Calculated properties

Crystal	Space group	System	Functional	Result	experiment
MnSr₂Ge₂O₇	P4̄2₁m, No. 113	-	HSE06 hybrid DFT	HSE06 maximum zone-center phonon frequency without the non-analytical term correction 864 cm^-1; band strength A of the most intense infrared absorption with the HSE06 hybrid functional 1323 km/mol per formula unit; volume-normalised total infrared band strength at the HSE06 level 32.30 km/mol per Å³; relative contribution of the most intense peak to the total infrared intensity at the HSE06 level 22 %	-
ZnK₂Te₂	Ibam, No. 72	temperature: 300, mass of: K, mass: 133.0	Boltzmann equation in r2SCAN+rVV10, with K's mass set to 133	κ_l,avg (300 K, BTE, r2SCAN, mass of one element modified) 0.83 W/(m·K); largest eigenvalue of κ_lat (r2SCAN, phonon BTE, T = 300 K, one element's mass altered) 1.09 W/(m·K); lattice thermal conductivity along the least conductive direction at 300 K (BTE, r2SCAN, one element's atomic mass modified) 0.65 W/(m·K); κ_L,max/κ_L,min at 300 K (r²SCAN, BTE, mass of one element modified) 1.67; direction-averaged κ_L at 300 K without isotope scattering (r2SCAN phonon BTE, modified atomic mass for one element) 0.83 W/(m·K); average frequency-normalised phonon broadening at 300 K from Boltzmann transport in r2SCAN with a modified mass for one element 3.32 %	-
MgZn3O4	Cm	-	r2SCAN meta-GGA	density 4.99 g/cm³; ΔE vs. competing phases 25 meV/atom; atomisation energy per atom 4.11 eV per atom	-
V₄CaO₆	Cmcm, No. 63	-	r2SCAN meta-GGA	density 4.97 g/cm³; ΔE vs. competing phases 4 meV/atom; atomisation energy per atom 6.08 eV per atom	-
Bi₂Mg₂Ca	P3̄m1, No. 164	-	phonons at Γ and the response to a field (r2SCAN)	relative permittivity ε_r (static, AMSET input) 17.1; effective polar optical phonon energy 24 meV	-
MoSc₂O₆	P321, No. 150	-	r2SCANh, of the electrons alone, at long wavelengths	linear birefringence 0.089; refractive index n 2.240	-
Be₂Ni	Fddd, No. 70	-	r2SCAN meta-GGA	density 5.00 g/cm³; ΔE vs. competing phases 19 meV/atom; atomisation energy per atom 4.41 eV per atom; DOS at the Fermi level 0.24 per eV per atom	-
Ca2CuSi	R3m	-	r2SCAN meta-GGA	incompressibility 31 GPa	-
Cd₄HgTe₅	R3m, No. 160	-	HSE06 hybrid DFT	calculated lowest direct bandgap 1.03 eV	Cd4HgTe5 (alloy, F-43m): band gap 1.05 eV (300 K, optical transmission)
ScSbO4	Cmmm	gap: G0W0, wavelength: 193, period: 100, width: 30, height: 150	Meep, on r2SCAN+rVV10 with the gap of G₀W₀@r2SCAN	WGP ER (λ = 193 nm) 4.9 dB; pass-axis transmittance of the wire grid at 193 nm 72 %	-
takedaite (tricalcium borate)	-	-	Boltzmann equation in r2SCAN	coherence fraction κ_C/(κ_P + κ_C) at 300 K from r2SCAN BTE calculations 37.88 %; r2SCAN anisotropy ratio (max/min) of the lattice thermal conductivity κ_L at 300 K 1.07; smallest principal value of the lattice thermal conductivity tensor at 300 K calculated with the r²SCAN functional 1.98 W/(m·K); mean relative phonon linewidth at 300 K (r2SCAN) 4.0 %; r2SCAN BTE lattice thermal conductivity at 300 K, averaged over x, y and z 2.07 W/(m·K)	-
Ni₄MgO₆	Cmcm, No. 63	-	r2SCAN meta-GGA	incompressibility 197 GPa	-